## MgGa2Te2S2 (R-3m)
r2SCAN+rVV10 results
magnetic moment: 0.0 Bohr magnetons per atom

## Sc6Sb5Te (C2/m)
DFT-r2SCAN results
magnetic moment: 0.0 Bohr magnetons per atom

## Al3AsSe3 (Cm)
r2SCAN+rVV10 results
magnetic moment: 0.0 Bohr magnetons per atom

## FeCo4 (I4/m)
DFT-r2SCAN results
magnetic moment: 2.0 Bohr magnetons per atom
measured: Fe0.2Co0.8 (alloy): saturation moment per atom = 1.95 μB

## Sr3Al2Ge2 (Immm)
DFT-r2SCAN results
magnetic moment: 0.0 Bohr magnetons per atom

## Co2TaGa (Fm-3m)
DFT-r2SCAN results
magnetic moment: 0.5 Bohr magnetons per atom

## C12N2Br2F8 (P2_1/c)
r2SCAN+D4 results
magnetic moment: 0.0 Bohr magnetons per atom

## Mg4Te3S (Pmm2)
DFT-r2SCAN results
magnetic moment: 0.0 Bohr magnetons per atom

## Rb2GeS3 (C2/m)
r2SCAN+rVV10 results
magnetic moment: 0.0 Bohr magnetons per atom

## Mn3Fe2Ge3 (P63/mcm)
DFT-r2SCAN results
magnetic moment: 1.8 Bohr magnetons per atom

## L21 Ni2TaAl
DFT-r2SCAN results
magnetic moment: 0.0 Bohr magnetons per atom

## AuInI4 (P2_1/m)
r2SCAN+rVV10 results
magnetic moment: 0.0 Bohr magnetons per atom

## ordered Cd0.5Zn0.5Te0.25S0.75 (C2)
r2SCAN+rVV10 results
magnetic moment: 0.0 Bohr magnetons per atom

## Hf15SiO32 (P1)
r2SCAN+rVV10 results
magnetic moment: 0.0 Bohr magnetons per atom

## 4H-BaRuO3
DFT-r2SCAN results
magnetic moment: 0.0 Bohr magnetons per atom
measured: BaRuO3 (3C cubic perovskite, Pm-3m): saturation moment per atom = 0.16 μB

## cubic antiperovskite Rb3AuO
DFT-r2SCAN results
magnetic moment: 0.0 Bohr magnetons per atom

## La2NiO4 (Cmce)
r2SCAN+U results
magnetic moment: 0.0 Bohr magnetons per atom

## W2B3 (Imm2)
DFT-r2SCAN results
magnetic moment: 0.0 Bohr magnetons per atom

## CuFeO(PO4) (Pnma)
DFT-r2SCAN results
magnetic moment: 0.0 Bohr magnetons per atom

## Cr5O12 (Pbcn)
DFT-HSE06 results
magnetic moment: 0.0 Bohr magnetons per atom

## ordered Cd0.5Zn0.5Te0.75Se0.25 (C2)
r2SCAN+rVV10 results
magnetic moment: 0.0 Bohr magnetons per atom

## Cu3Au-type Pt3In
DFT-r2SCAN results
magnetic moment: 0.0 Bohr magnetons per atom

## Gd2Fe2I (P63/mmc)
DFT-r2SCAN results
remark: the magnetic order is undecided
magnetic moment: 2.3 Bohr magnetons per atom

## SrAl2Ge2O8 (P-3)
DFT-r2SCAN results
magnetic moment: 0.0 Bohr magnetons per atom

## CrNbO4 (I4_1md)
DFT-r2SCAN results
magnetic moment: 0.0 Bohr magnetons per atom

## Pd4AuBi (P4/mmm)
DFT-r2SCAN results
magnetic moment: 0.0 Bohr magnetons per atom

## Ru4ZnSi3 (P4/mmm)
DFT-r2SCAN results
magnetic moment: 0.0 Bohr magnetons per atom

## CaV2O4 (Fddd)
r2SCAN+U results
magnetic moment: 0.0 Bohr magnetons per atom

## BaIr2In3 (P6/mmm)
r2SCAN+rVV10 results
magnetic moment: 0.0 Bohr magnetons per atom

## Cu2ZnSe2S (Cmc2_1)
DFT-r2SCAN results
magnetic moment: 0.0 Bohr magnetons per atom

## Sr2WO5 (C2/m)
DFT-HSE06 results
magnetic moment: 0.0 Bohr magnetons per atom

## MgMoO3 (Pnma)
r2SCAN+U results
magnetic moment: 0.0 Bohr magnetons per atom